rocksalt ZrC; DFT-LDA; density of states within about 0.2 eV of the Fermi level 0.156 states/eV per atom; mean Fermi velocity 5.589 10⁵ m/s
Li₆O₂ClBr (P4/mmm, #123), +3.6% uniaxial deformation along [001], cell otherwise fixed; DFT (PBE); mean distance to the nearest neighbour 2.145 Å; shortest distance from Li to its first shell of neighbours 1.968 Å; longest distance from Li to its first shell of neighbours 2.090 Å
MgSiN₂ (R3m, #160); PBE+D3(BJ) (remark: doubtful: it includes the strain energy of another functional's geometry); energy of formation -0.9 eV per atom
MgZnHf2O6 (R3); DFT-LDA (remark: doubtful); hole mass (harmonic mean over directions) 2.250 m_e
Ru₆GeSi₂ (P6̄2m, #189); MACE-MPA-0 (machine-learned potential); shear modulus (Hill average) 86.95 GPa; Young's modulus (Hill average) 234.0 GPa; elastic constant C11 334.4 GPa; elastic constant C12 212.5 GPa; elastic constant C13 198.8 GPa; elastic constant C33 389.9 GPa
Ru₁₁Ir (Pmm2, #25); DFT (PBE); volume 14 Å³ per atom
SnWO5 (Pm), +1% biaxial strain in the (001) plane, other dimensions held; DFT (PBEsol); mean distance to the nearest neighbour 1.903 Å; shortest distance from O to its first shell of neighbours 1.804 Å; longest distance from O to its first shell of neighbours 2.185 Å
ordered GeS₀.₅Se₀.₅ (P2₁/m, #11), [100]–[010] shear strain: +3%; HSE06@PBE (remark: doubtful: the step to a band edge, which was taken from another method's bands, may not hold here); calculated smallest direct gap 1.635 eV [experimental value: unstrained GeS0.5Se0.5 (alloy, Pnma): smallest direct gap = 1.38 eV (polarised absorption and photoreflectance)]
ordered CdSe₀.₅Te₀.₅ (P4̄m2, #115); r2SCAN meta-GGA; density 5.601 g/cm³; mean distance to the nearest neighbour 2.718 Å; lattice constant a 4.498 Å; lattice constant c 6.323 Å; shortest distance from Cd to another atom 2.686 Å
Hg2AuBi (F-43m); PBE+D3(BJ) (remark: doubtful: it includes the strain energy of another functional's geometry); energy of formation 0.2 eV per atom
InAs (Pa-3); GFN1-xTB (tight binding); volume 24 Å³ per atom [experimental value: InAs (F-43m): volume = 27.79 Å³/atom (diffraction)]
Bi2O2Se (I4/mmm); DFT-LDA; calculated smallest direct gap 1.371 eV
PbBr2 (Cmce), +1% biaxial strain in the (001) plane; PBE0@PBE; calculated band gap 4.0 eV [experimental value: unstrained PbBr2 (Pnma): optical gap = 3.93 eV (8 K, two-photon excitation spectroscopy)]
AuCl, 2D sheet; DFT (PBE); hole mass (harmonic mean over directions) 0.566 m_e
MnNiF₄ (Cmmm, #65); vdW-DF-C09 (remark: doubtful); mean electron mass 2.45 electron masses
In2NAs (R3m); DFT-LDA; density of states within about 0.2 eV of the Fermi level 0.177 states/eV per atom
SnSi₅Ge₆ (P4̄m2, #115), [110]–[001] shear strain: +2.25%; GLLB-SC; mean electron mass 0.30 electron masses
Mn3Co2O5 (R-3m); CHGNet 0.3.0 (machine-learned potential); volume 11 Å³ per atom
diamond-cubic Ge, under 1.5 GPa; DFT-LDA; volume 22 Å³ per atom [experimental value: Ge (Fd-3m) at ambient pressure: volume = 22.64 Å³/atom (298 K, diffraction)]
ordered Sn₁.₅Ge₁.₅N₄ (R3, #146); DFT (PBEsol); volume 13 Å³ per atom
cubic Ag₂O, +1.6% uniaxial deformation along [110], cell otherwise fixed; PET-OMat-S (machine-learned potential); lowest optical phonon at the zone centre (negative if imaginary) 26.55 cm⁻¹
Ti₃Co₃Ge₂Si (P6̄2m, #189), +1% (0001) biaxial strain; PW91 (remark: doubtful: the average over energy may be far from the value at the Fermi level itself, and can even change the other way); density of states within about 0.2 eV of the Fermi level 0.880 states/eV per atom
Re₂SSe₂Te (P3m1, #156); PBE+D3(BJ); density 9.694 g/cm³; mean distance to the nearest neighbour 2.504 Å; lattice constant a 3.274 Å; mean distance from the Re site to its 6 nearest neighbours 2.542 Å
tetragonal PbTiO₃; SevenNet-0 (machine-learned potential); volume 14 Å³ per atom [experimental value: volume = 12.62 Å³/atom (298 K, diffraction)]